First-principles data

formula, space group, case, functional, remark, average volume per atom [A^3/atom], expt.
rhombohedral BN, -, external pressure of 3 GPa, r2SCAN+rVV10, -, 8, BN (F-43m) at ambient pressure: volume 5.91 Å³/atom (diffraction)
Na5PO4Te, P4/nmm, -, PBEsol, -, 19, -
Ca3SiO, Imma, -3% (010) biaxial strain, r²SCAN, -, 20, unstrained Ca3SiO (Pnma): volume 20.98 Å³/atom (diffraction)
Ag2CeN2, P-3m1, +1.2% (0001) biaxial strain, MACE-MPA-0 (machine-learned potential), -, 16, -
GdRhGa, C2/m, -, PET-OMat-S (machine-learned potential), -, 21, -
L12 Pt3In, Pm-3m, "ε_[110] = +0.8%, uniaxial", r²SCAN, -, 16, unstrained Pt3In (Pm-3m): volume 15.86 Å³/atom (diffraction)
cubic Laves phase YCo2, Fd-3m, -0.8% biaxial strain in the (111) plane, MACE-MPA-0 (machine-learned potential), -, 15, unstrained YCo2 (Fd-3m): volume 15.65 Å³/atom (diffraction)
HfTi2Cr2N5, R-3m, -, PET-OMat-S (machine-learned potential), not the ground state, 10, -
TiTa4Co5, P4/mmm, -, PBEsol, -, 13, -
GeH3Cl, Cmc2_1, external pressure of 3 GPa, rev-vdW-DF2, -, 13, -
InAuAs2, C2/m, -, PET-OMat-S (machine-learned potential), -, 23, -
PrAgAl3, I4mm, +1.5% (100) biaxial strain, PET-OMat-S (machine-learned potential), -, 21, -
Pt8Sn, I4/mmm, -, PBEsol, -, 15, -
In2GaBNP3, P1, -2% (010) biaxial strain, SevenNet-0+D3(BJ) (machine-learned potential), -, 17, -
Al2W2O7, C2/m, external pressure of 2.5 GPa, PBEsol, -, 11, -
Ge3SiC4, Pm, -, PBEsol, -, 12, -